Computed values

D022 VNi3 by PBE0 -> a-axis lattice constant 3.475 Å, c 7.115 Å [lab value: a = 3.543, c = 7.221 Å]
half-Heusler HfPdSn by r2SCAN0 -> a-axis lattice constant 6.296 Å [lab value: a = 6.299 Å (diffraction)]
orpiment (arsenious sulfide) in P2_1/c by rev-vdW-DF2 -> a-axis lattice constant 4.154 Å, cell parameter along the b axis 9.562 Å, c 12.289 Å, β angle 109.33 deg [lab value: a = 4.263, b = 9.606, c = 12.184 Å (monoclinic alpha (orpiment), 300 K, P21/c setting, synchrotron powder XRD, on the paper's own axes)]
Sr2YNbO6 in P21/c by r2SCAN+rVV10 -> a-axis lattice constant 5.790 Å, cell parameter along the b axis 5.869 Å, c 10.039 Å, β angle 125.02 deg
C14 HfMn2 by GGA-PBE -> a-axis lattice constant 4.896 Å [lab value: a = 4.995, c = 8.213 Å (MgZn2 type, X-ray powder diffraction)]
pyrite-type manganese diselenide in Pa-3 by r2SCAN+D4 -> a-axis lattice constant 6.371 Å [lab value: a = 6.43 Å (cubic)]
Cs2Hg3I8 in Cm by BEEF-vdW -> a-axis lattice constant 7.737 Å, cell parameter along the b axis 23.114 Å, c 8.218 Å, β angle 110.50 deg
LiGaS2 in Pna21 by r2SCAN+D3 -> a-axis lattice constant 6.492 Å, cell parameter along the b axis 7.807 Å, c 6.203 Å [lab value: a = 6.513, b = 7.863, c = 6.218 Å (diffraction, on the paper's own axes)]
hafnium silicide Hf3Si2 in P4/mbm by PBE0 -> a-axis lattice constant 7.006 Å, c 3.678 Å [lab value: a = 6.982 Å (powder, Debye-Scherrer X-ray diffraction)]
green phase Er-211 by B3LYP -> a-axis lattice constant 12.170 Å, cell parameter along the b axis 5.669 Å, c 7.208 Å [lab value: a = 12.142, b = 5.646, c = 7.107 Å (diffraction, on the paper's own axes)]
cesium zinc tin selenide Cs2ZnSn3Se8 in P2_12_12_1 by SCAN -> a-axis lattice constant 7.884 Å, cell parameter along the b axis 13.015 Å, c 18.654 Å [lab value: a = 7.815, b = 12.653, c = 18.375 Å (293 K, diffraction, on the paper's own axes)]
zirconium germanide Zr5Ge3 in P6_3/mcm by GGA-PBEsol -> a-axis lattice constant 8.013 Å, c 5.553 Å [lab value: a = 8.049, c = 5.613 Å (hexagonal Mn5Si3-type, powder, XRD Rietveld refinement)]